Calculations on CdAg3 in P63/mmc (-1.5% biaxial strain in the (0001) plane) with DFT-HSE06 yield a calculated electronic band gap of 0.0 eV.
Calculations on Ni2SSe2 in R-3m (at 3 GPa) with DFT-r2SCAN yield a density of electronic states g(E) within roughly 0.2 eV on either side of the Fermi level of 0.589 states/eV per atom.
Calculations on BaAg2Si in R3m with MACE-MPA-0 (machine-learned potential) yield a G_VRH of 12.45 GPa, an isotropic Young's modulus in the Voigt–Reuss–Hill (VRH) scheme of 33.92 GPa, a c11 of 74.94 GPa, a c12 of 38.31 GPa, a c13 of 22.72 GPa and a c33 of 59.20 GPa.
With DFT-r2SCAN, we obtain for CaNbB4 in P6/mmm a K0 of 193 GPa.
With WC, we obtain for YbFCl in P4/nmm a median of the optical transition energies of 8.223 eV.
When CuMoO4 (P-1) is measured, a = 4.737, b = 4.872, c = 5.864 Å (crystal structure determination, on the paper's own axes). Calculations on copper molybdate-III with DFT-r2SCAN yield a cell parameter a of 4.733 Å, a unit-cell edge length b of 4.867 Å, a c of 5.861 Å, a density of 5.568 g cm⁻³, an average nearest-neighbor distance of 1.838 Å and a d_min(Cu–first shell) of 1.938 Å.
With PBEsol0, we obtain for Mg2MnIBr5 in Cm (spins alternating (001) planes) a calculated electronic band gap of 5.3 eV.
With r2SCAN+rVV10, we obtain for Sr2In2S5 in Ima2 (remark: doubtful: it includes the strain energy of another functional's geometry) a formation energy of -1.5 eV per atom.
With r2SCAN+D4, we obtain for carbon ditelluride in P42/mnm an average volume per atom of 37 Å3/atom.
With DFT-PBEsol, we obtain for La2Zr2S7 in Fd-3m a calculated electronic band gap of 1.3 eV.
Calculations on NaK3ZrSe2S2 in Cmm2 with PET-MAD-S 1.6+D3(BJ) (machine-learned potential) yield a formation energy of -1.4 eV per atom.
With DFT-PBEsol, we obtain for Na2MnSnSe4 in I-4 a cell parameter a of 6.831 Å, a c of 9.643 Å, a density of 3.952 g cm⁻³ and an average nearest-neighbor distance of 2.589 Å.
Calculations on GeSi4C2 in R3m (+0.5% biaxial strain in the (0001) plane) with DFT-r2SCAN yield a cell parameter a of 3.399 Å, a c of 60.81 Å, a density of 3.423 g cm⁻³, an average nearest-neighbor distance of 1.992 Å, a d_min(Ge–first shell) of 2.060 Å and a longest Ge bond length in the first coordination shell of 2.425 Å.
With PBEsol+DMFT, we obtain for Zr3CrSe6 in R-3 a maximum PM-phase persistent d-shell moment of 4.413 Bohr magnetons and a highest instantaneous on-site magnetic moment of the d electrons of 4.487 Bohr magnetons.
Measurements on CaSi2 (P-3m1) find a volume of 22.25 Å³/atom (diffraction). With PET-OMAD-S (machine-learned potential), we obtain for calcium disilicide in P4332 an average volume per atom of 21 Å3/atom.
With PET-OMat-S (machine-learned potential), we obtain for MgRh6Ni in C2/m a formation energy of -0.1 eV per atom.
With DFT-PBEsol, we obtain for Hf2AlSi2 in Immm a density of electronic states g(E) within roughly 0.2 eV on either side of the Fermi level of 0.403 states/eV per atom.
Calculations on Mo3Fe in Pm-3n (on the lattice of V3Fe) with HISS yield a calculated electronic band gap of 0.0 eV.
With DFT-r2SCAN, we obtain for Na4WO5 in I4 a formation energy of -2.1 eV per atom.
With PET-OMat-S (machine-learned potential), we obtain for MgNbFeAl in F-43m a G_VRH of 59.97 GPa, an isotropic Young's modulus in the Voigt–Reuss–Hill (VRH) scheme of 157.1 GPa, a c11 of 195.8 GPa, a c12 of 108.4 GPa, a c44 of 74.11 GPa and a ν_VRH of 0.310.
With MS1, we obtain for Pb2SnHgSe4 in P2/m a density of electronic states g(E) within roughly 0.2 eV on either side of the Fermi level of 0.130 states/eV per atom.
Calculations on Ga3AlTeSe3 in P3m1 (+1% biaxial strain in the (0001) plane) with rev-vdW-DF2 yield an average volume per atom of 27 Å3/atom.
Calculations on silicon diselenide in Ibam (at 6 GPa) with vdW-DF2 yield a calculated Eg^dir of 1.844 eV.
With RPA@r2SCAN, we obtain for Sr2TiNbO6 in Fm-3m a formation energy of -3.2 eV per atom.